Task: estimate the PBEsol result for monoclinic ordered AlAs0.5Sb0.5 in Cm (+0.8% biaxial strain in the (100) plane).
Answer: theoretical electronic band gap 0.5 eV

When unstrained CaCN2 (R-3m) is measured, the volume is 14.54 Å³/atom (diffraction).
Task: estimate the PBE result for rhombohedral CaCN2 in R-3m (-1.2% uniaxial strain along [11-20]).
Answer: cell volume per atom 15 Å³ per atom

Task: estimate the PBEsol result for orthorhombic ordered VSe0.5S0.5 in Imm2.
Answer: cell volume per atom 14 Å³ per atom

Q: What does LDA give for NiCu3Al3 in Cm (-2.25% uniaxial strain along [010], other dimensions held)?
A: The electronic density of states near the Fermi level (within about 0.2 eV) is 0.239 states/eV per atom.

Q: What does HSE06@PBE give for dolomite (CaMgC2O6) (-1.2% biaxial strain in the (0001) plane)?
A: The theoretical direct gap E_g,dir is 7.702 eV.

Task: estimate the PBEsol result for monoclinic GaIn2BP4 in Cm (at 4 GPa).
Answer: cell volume per atom 20 Å³ per atom

Task: estimate the PET-OMat-S (machine-learned potential) result for rhombohedral Li4AuCuSb2 in R3m.
Answer: G_VRH 19.74 GPa, VRH Young's modulus 52.74 GPa, c11 98.00 GPa, c12 37.14 GPa, c13 24.69 GPa and c33 113.5 GPa

Task: estimate the r2SCAN result for monoclinic Ga2AlBN4 in Cm (at 6 GPa) (remark: doubtful).
Answer: hole eff. mass (directional harmonic avg.) 1.058 m_e